Computed values

Compound	Space group	System	Theory	Result	experiment
TlF	P4/nmm	at 2 GPa	DFT-LDA	lowest zone-center optical phonon frequency (negative if imaginary) 44.73 1/cm	-
TiMo₂Al₂	P4/mbm	-	mBEEF	enthalpy of formation -0.3 eV/atom	-
α-germanium selenide	-	-	HSE06 hybrid DFT	computed direct band gap 1.411 eV	smallest direct gap = 1.15 eV (single crystal, room-temperature absorption)
PbGe₄	R3m	-	AM05	near-Fermi-level density of states (DOS, window half-width ≈ 0.2 eV) 0.103 states/eV per atom	-